DFT results

| compound | space group | expt. | theory | remark | formation energy [eV/atom] |
|---|---|---|---|---|---|
| Ga3Al5As6Sb2 | Cm | - | DFT-HSE06 | - | -0.5 |
| Pb2CaBr6 | C2/m | - | DFT (LDA) | doubtful: it includes the strain energy of another functional's geometry | -1.6 |
| zinc metasilicate | Pnma | ZnSiO3 (phase not stated): formation enthalpy = -294.6 kcal/mol (298 K) | DFT-HSE06 | - | -2.1 |
| Li4S3OH4 | Pm | - | AM05 | - | -1.0 |
| CoMnVSi | F-43m | - | DFT-r2SCAN | doubtful: it includes the strain energy of another functional's geometry | -0.4 |
| Y4SiPTe2 | P2/m | - | DFT-HSE06 | - | -1.6 |
| Ag8InGa2 | Cm | - | DFT-r2SCAN | - | 0.0 |
| H2MnOCl2 | Pnma | formation enthalpy = -789.6 kJ/mol (298 K, quoted from the National Bureau of Standards tables) | DFT-PBEsol | - | -1.1 |
| CuFeSbAsO6 | R3 | - | DFT-r2SCAN | doubtful: it includes the strain energy of another functional's geometry | -1.1 |
| Pt6Co5Fe | P4/mmm | - | DFT-HSE06 | doubtful: the cell isn't fully relaxed | -0.5 |
| Hf3Zr2TiGe3 | Amm2 | - | MACE-MPA-0 (machine-learned potential) | - | -0.6 |
| AlGa3Cu4O8 | P-3m1 | - | DFT-PBEsol | - | -1.6 |